We ran r²SCAN on Y<sub>17</sub>Zr<sub>2</sub>N<sub>21</sub> in P4mm and found that its volume is 15 Å³ per atom.

When Y<sub>2</sub>Se<sub>3</sub> in Pnma is calculated with r2SCAN+rVV10, the volume is 24 Å³ per atom.

When YPd<sub>5</sub>Hg<sub>2</sub> in I4/mmm is calculated with r²SCAN, the volume is 17 Å³ per atom.

We ran r²SCAN on Ti2InSnC in R3m and found that its volume is 17 Å³ per atom.

We ran r2SCAN+rVV10 on ordered Sr<sub>0.75</sub>Ca<sub>0.25</sub>O in Pm-3m and found that its volume is 16 Å³ per atom.

We ran HSEsol on BaSrSi2P4 in I-4 and found that its volume is 23 Å³ per atom.

When PbCu<sub>16</sub>In<sub>8</sub>B<sub>7</sub>HSe<sub>31</sub> in P1 is calculated with r2SCANh, the volume is 21 Å³ per atom.

We ran r²SCAN on Zr<sub>12</sub>Au<sub>4</sub>C<sub>9</sub>Bi<sub>6</sub> in P-3 and found that its volume is 19 Å³ per atom.

When LiTiO<sub>2</sub>F in C2/m is calculated with r2SCAN+rVV10, the volume is 10 Å³ per atom.

When RhIrGe2 in Pmn21 is calculated with r²SCAN, the volume is 15 Å³ per atom.

Experimentally, MgAl2O4 (Fd-3m) has a volume of 9.42 Å³/atom (diffraction). We ran r2SCAN+U on inverse spinel MgAl<sub>2</sub>O<sub>4</sub> in P4<sub>1</sub>22 and found that its volume is 9 Å³ per atom.

We ran HSEsol on AgIn26As26I in R3m and found that its volume is 28 Å³ per atom.

Experiment gives BiVO4 (Pbcn) a volume of 13.51 Å³/atom (diffraction). When tetragonal scheelite BiVO<sub>4</sub> in I4<sub>1</sub>/a is calculated with r2SCAN+U, the volume is 13 Å³ per atom.

We ran r²SCAN on Cd2Al2O5 in Ima2 and found that its volume is 11 Å³ per atom.

We ran r2SCAN+rVV10 on Y<sub>8</sub>Bi<sub>5</sub>Sn<sub>3</sub>Te<sub>24</sub> in Cm and found that its volume is 34 Å³ per atom.

When Ba<sub>5</sub>Nb<sub>16</sub>O<sub>25</sub> in I4/mmm is calculated with r²SCAN, the volume is 14 Å³ per atom.